Computed values

PBE+D3 gives tetragonal Fe2B [I4/mcm] a V/N of 8.7 Å³/atom. Experiment gives Fe2B (I4/mcm) a volume of 9.24 Å³/atom (diffraction). revPBE+D3 gives CsCl-type NH4Cl [P-43m] a V/N of 9.2 Å³/atom. MS2 gives AlB2-type TiB2 [P6/mmm] a V/N of 8.5 Å³/atom. In the lab, TiB2 (P6/mmm) shows a volume of 8.59 Å³/atom (diffraction). revPBE+D3 gives ZrPd [Cmcm] a V/N of 18.0 Å³/atom. PBE0 predicts that thenardite-type Ag2SO4 has a V/N of 14.1 Å³/atom. Experimentally, Ag2SO4 (Fddd) has a volume of 13.40 Å³/atom (diffraction). GGA-PBE gives the barium tantalum selenide Ba3Ta2Se9 [P21/c] a V/N of 29.8 Å³/atom. Experiment gives it a volume of 28.37 Å³/atom (273 K, diffraction). LAK gives Ba3GeS5 [Pnma] a V/N of 28.9 Å³/atom. Experimentally, it has a volume of 27.49 Å³/atom (296 K, diffraction). revPBE gives wulfenite (PbMoO4) a V/N of 16.2 Å³/atom. When PbMoO4 (I41/a) is measured, the volume is 14.90 Å³/atom (diffraction). r2SCANh gives Heusler Ru2MnGa a V/N of 13.2 Å³/atom. GGA-PBE gives jeppeite (K2Ti6O13) a V/N of 13.0 Å³/atom. Measurements on it find a volume of 12.73 Å³/atom (diffraction). revTPSS predicts that the barium samarium indium telluride Ba2SmInTe5 [Cmc21] has a V/N of 36.6 Å³/atom. When it is measured, the volume is 35.76 Å³/atom (153 K, diffraction). HSE06+D3 gives stannite Cu2CdSnSe4 [I-42m] a V/N of 23.7 Å³/atom. As measured, it has a volume of 24.26 Å³/atom (diffraction). revPBE+D3 gives CuFeSe2 [P-42m] (remark: D3 may have made this false) a V/N of 19.1 Å³/atom. As measured, CuFeSe2 (P-42c) has a volume of 21.12 Å³/atom (diffraction). r²SCAN predicts that the titanium silicide Ti5Si3 [P63/mcm] has a V/N of 15.3 Å³/atom. Experimentally, it has a volume of 15.57 Å³/atom (diffraction). MS2 gives C40 TaSi2 [P6422] a V/N of 14.3 Å³/atom. When TaSi2 (P6422) is measured, the volume is 14.47 Å³/atom (diffraction). HSE06+D3 gives Rb2AgVS4 [Fddd] a V/N of 26.2 Å³/atom. Measurements on Rb2AgVS4 (Fddd) find a volume of 28.16 Å³/atom (diffraction).